DFT results

CaMgCu₂Sb₂ (P3̄m1, no. 164) by optPBE-vdW => volume 21.7 Å^3/atom
TiGeO₄ (Cmmm, no. 65) by SCAN => volume 9.9 Å^3/atom
Ir₂Co₈NiPt (C2, no. 5) by DFT (PBEsol) => volume 11.5 Å^3/atom
GaAl₂B₂As₅ (R3m, no. 160) by N12 => volume 18.7 Å^3/atom
CaNiO₂ (P4/mmm, no. 123), pressurized to 4 GPa by SevenNet-0 (machine-learned potential) => volume 11.8 Å^3/atom
Na₄GaCl₅ (C2/m, no. 12), +2% isotropic strain within the (001) plane by r2SCAN meta-GGA => volume 23.6 Å^3/atom
Pt₂Co₂GeSi₃ (Pm, no. 6) by MACE-MPA-0 (machine-learned potential) => volume 13.8 Å^3/atom
tungsten trisulphide (Pm3̄m, no. 221) by DFT (PBEsol) => volume 25.0 Å^3/atom
VCo₃B₂ (P6/mmm, no. 191) by r2SCAN meta-GGA => volume 9.3 Å^3/atom
SrCu₂Ga₂ (P4/nmm, no. 129) by r2SCAN meta-GGA => volume 18.8 Å^3/atom
Sb₄Te₃ (R3̄m, no. 166), +1.2% uniaxial strain parallel to [0001] by SCAN+rVV10 => volume 31.5 Å^3/atom [measured: unstrained Sb4Te3 (R-3m): volume 31.50 Å³/atom (293 K, diffraction)]
Ni5GaP (P4/mmm), -1.6% biaxial strain in the (100) plane by PET-OMat-S (machine-learned potential) => volume 11.4 Å^3/atom